Simulation summary

| compound | symmetry | functional | result | measured |
|---|---|---|---|---|
| osmium oxide OsO4 | C2/c, #15 | DFT (PBEsol) | a 9.718 Å; lattice parameter b 4.696 Å; lattice parameter c 8.822 Å; ∠(a, c) 116.32 ° | - |
| InPS4 | I-4 | revPBE+D3 | heat of formation -0.39 eV/atom | - |
| B2 PdSc | - | HSE06+D3 | heat of formation -1.03 eV/atom | formation enthalpy -178 kJ/mol (give or take 0.023, by direct synthesis calorimetry) |
| 211 MAX phase AlTi2C | - | AM05 | elastic constant C33 286 GPa; elastic constant C44 117 GPa; elastic constant C66 128 GPa | - |
| CsCl-type IrLu | - | HSEsol | spin moment of iridium 0.00 μB | - |
| cobalt sulfide CoS2 | Pa-3, #205 | optB86b-vdW | elastic constant C33 231 GPa; elastic constant C44 76.5 GPa; elastic constant C66 76.5 GPa | - |
| chrysoberyl (Al2BeO4) | - | HSE06+D3 | heat of formation -3.15 eV/atom | formation enthalpy -2301.2 kJ/mol, or -3.4072 eV/atom (orthorhombic, 298 K) |
| γ-InSe | R3m | PET-OMATPES (a learned potential that was trained on r2SCAN), at its own relaxed structure and not DFT's | atomic volume 31.0 Å3/atom | - |
| PtCu3 | Pm-3m | DFT (PBEsol) | a 3.669 Å | a = 3.682 Å (ordered Cu3Au type) |
| β-K2SO4-type Ba2SiO4 | - | HSE06 hybrid DFT | heat of formation -3.09 eV/atom | formation enthalpy -2284.9 kJ/mol, or -3.383 eV/atom (298 K) |
| RbFeMo2O8 | P-3m1 | HSEsol | atomic volume 17.2 Å3/atom | - |
| vacancy-ordered double perovskite Cs2TeI6 | - | DFT (PBEsol) | a 11.601 Å | a = 11.691 Å (single crystal, 293 K, single-crystal X-ray diffraction) |
| natalyite (VNaSi2O6) | - | r2SCAN+D3 | polycrystalline shear modulus G 75.8 GPa; Young's modulus of a randomly oriented polycrystal 190 GPa; orientation-averaged Poisson's ratio 0.250; elastic constant C11 237 GPa; elastic constant C12 94.3 GPa; elastic constant C13 56.7 GPa | - |
| tantalum aluminum carbide Ta4AlC3 | P6_3/mmc, #194 | BLYP | bulk modulus K 216 GPa | bulk modulus 261 GPa (powder, anvil cell compression) |
| Mg2Pb | Fm-3m | r2SCAN-L | calculated electronic band gap 0.09 eV | - |
| VOCl | Pmmn, #59 | vdW-DF3-opt2 | a 3.198 Å; lattice parameter b 3.857 Å; lattice parameter c 7.443 Å | a = 3.3, b = 3.78, c = 7.91 Å (diffraction, on the paper's own axes) |